* monoclinic Ba1 Mo2 O12 P2 (P2_1/c), electron transport: HSE06 + SOC (remark: The electrons are so heavy that they may hop rather than move in bands, which the calculation assumes) Seebeck coefficient α for a doping density of 1e+18/cm³ at 900 K -839 μV K⁻¹, Seebeck coefficient α for a doping density of 1e+19/cm³ at 900 K -640 μV K⁻¹, Seebeck coefficient α for a doping density of 1e+20/cm³ at 900 K -442 μV K⁻¹, Seebeck coefficient α for a doping density of 1e+21/cm³ at 900 K -243 μV K⁻¹
* MgTi2O5 (Cmcm), at 600 K: DFT-r2SCAN frequency at 50% cumulative lattice thermal conductivity for 100 nm grains 139 cm-1, frequency at 90% cumulative lattice thermal conductivity for 100 nm grains 668 cm-1
* Sc3AlO6 (Cmc21), at 600 K: DFT-r2SCAN a-axis lattice thermal conductivity 2.9 W/(m·K), lattice thermal conductivity κl in the b direction 2.2 W/(m·K), lattice thermal conductivity along the c axis 3.5 W/(m·K)
* trigonal yttrium hafnium nitride Y2HfN3 (P-3m1): DFT-r2SCAN a-axis resistivity at 300 K 14 uOhm cm, c-axis resistivity at 300 K 18 uOhm cm
* cubic cobalt palladium telluride Co2PdTe4 (Fd-3m): PBEsol + SOC Tc (μ* = 0.10) 0.00 K, Tc (μ* = 0.16) 0.00 K
* chalcopyrite MgSnAs2 (I-42d): DFT-r2SCAN (remark: signs depend on the cell's orientation) d14 (SHG) 109 pm/V
* low-temperature monoclinic BiPO4: DFT-r2SCAN pressure shift rate of the highest-frequency vibrational mode 3.9 cm-1/GPa, Grueneisen coefficient of the highest-lying vibrational mode 0.38, incompressibility 105 GPa; vs expt.: bulk modulus = 101 GPa (monazite-type monoclinic (phase II), 300 K, high-pressure powder XRD)
* cubic intermetallic TmRuGa3 (Pm-3m): DFT-r2SCAN intrinsic resistivity at 300 K 32.0 uOhm cm